First-principles data

Compound, Symmetry, Case, Functional, Remark, Result, experimental value
SnO, Pmn21, -, rev-vdW-DF2, -, atomic volume 19.0 Å³/atom, "SnO (P4/nmm): volume 18.13 Å³/atom (296 K, diffraction)"
InAl2P3, Imm2, -, SevenNet-0+D3(BJ) (machine-learned potential), -, bulk elastic modulus 86 GPa, -
anti-ThCr2Si2-type Gd₂BiO₂, -, (001)-plane biaxial strain: -1%, hybrid DFT (HSE06), -, D(E) averaged from about 0.2 eV below to about 0.2 eV above EF 0.104 states/eV per atom; spin polarization P close to the Fermi level -1.45 %; largest local magnetic moment (spin contribution) 6.929 μB; elastic strain energy 2.340 meV atom⁻¹; average in-plane stress (tensile positive) -1.849 GPa, -
Co-Pt-Cu compound CoPtCu₅, #160, (0001)-plane biaxial strain: +1.2%, DFT (r2SCAN), -, D(E) averaged from about 0.2 eV below to about 0.2 eV above EF 0.422 states/eV per atom; spin polarization P close to the Fermi level -25.56 %; largest local magnetic moment (spin contribution) 1.987 μB; average in-plane stress (tensile positive) 4.273 GPa, -
cadmium metaniobate, #12, -, DSH, -, calculated energy band gap 5.92 eV, -
Sc-Hf-Mn compound Sc₅HfMn₄, #123, -, DFT (PBEsol), -, bulk elastic modulus 81 GPa, -
tantalum iridium ruthenium germanide Ta₂Ir₅RuGe₄, #139, -, vdW-DF2, doubtful: it includes the strain energy of another functional's geometry, formation energy 0.05 eV/atom, -
LaCmBr3Cl3, P-6, +3% uniaxial strain along [11-20], DFT (PBEsol), -, magnetization M 0.88 μ_B/atom, -
NaLiHfTeO6, R3, -, SevenNet-l3i5 (machine-learned potential), -, elastic modulus C44 11.04 GPa; Voigt-Reuss-Hill Poisson ratio ν_VRH 0.323; vL (polycrystal) 4.139 km/s; polycrystalline shear wave velocity 2.116 km/s; Debye temperature from elastic constants 301.1 K, -
α-cristobalite germanium dioxide, #92, -1.6% uniaxial strain parallel to [110], MACE-MPA-0 (machine-learned potential), -, atomic volume 16.0 Å³/atom, unstrained GeO2 (P42/mnm): volume 9.20 Å³/atom (diffraction)
Ti-Fe compound Ti₂Fe₇, #69, -, MACE-MPA-0 (machine-learned potential), -, shear modulus (VRH average) 68.32 GPa; Hill Young's modulus EH 178.1 GPa; Voigt-Reuss-Hill Poisson ratio ν_VRH 0.304; vL (polycrystal) 5.856 km/s; polycrystalline shear wave velocity 3.110 km/s; Debye temperature from elastic constants 443.3 K, -
cerium copper ruthenium silicide Ce₂CuRuSi₂, #115, "+1.5% biaxial strain in (001), no Poisson relaxation", DFT (PBEsol), -, magnetization M 0.27 μ_B/atom, -